Within PBEsol on HSE06 bands with spin–orbit coupling, wurtzite aluminium nitride ((0001)-plane biaxial strain: -2%) is found to have an electron mobility averaged over all directions at 300 K of 783.8 cm² V⁻¹ s⁻¹, a 300 K electron mobility averaged within the strain plane of 844.6 cm² V⁻¹ s⁻¹ and a 300 K electron mobility, perpendicular to the plane of strain of 662.0 cm² V⁻¹ s⁻¹. When unstrained AlN (P63mc) is measured, the electron mobility is 426 cm²/(V s). Within PBEsol on HSE06 bands with spin–orbit coupling, zinc-blende ZnS is found to have an electron mobility averaged over all directions at 300 K of 456.0 cm² V⁻¹ s⁻¹ and a hole mobility μh at 300 K (averaged over directions) of 47.95 cm² V⁻¹ s⁻¹. When it is measured, the electron mobility is 110 cm²/(V s) (295 K) and the hole mobility is 10 cm²/(V s) (β, zincblende).